Simulation summary

Sc-Pd-Zn-Ga compound ScPd₄ZnGa₂ [Immm] / GGA-PBEsol / volume: 14.8 Å³ per atom
palladium selenide Pd₆Se [R3̄m], +1% uniaxial strain along [1-100] / r²SCAN / volume: 15.4 Å³ per atom
AgAsCu₂S₄ [Pmn2₁] / r²SCAN / volume: 19.4 Å³ per atom
barium mercury arsenide Ba₂HgAs₂ [Cmc2₁] / PET-OMat-S (machine-learned potential) / volume: 33.7 Å³ per atom
Ti-Mo-Al compound Ti₅Mo₄Al [P4/mmm] / EAM (force field) / volume: 16.7 Å³ per atom
Ti2Mo5Co [Pmmm], +1% uniaxial strain along [100] / EAM (force field) / volume: 15.7 Å³ per atom
filled β-cristobalite-type CsN₂Ta / r²SCAN / volume: 22.0 Å³ per atom
TaMoN [P4/nmm], at 1.5 GPa / GGA-PBEsol / volume: 12.1 Å³ per atom; vs observed: TaMoN (P4/nmm) at ambient pressure: volume 12.34 Å³/atom (diffraction)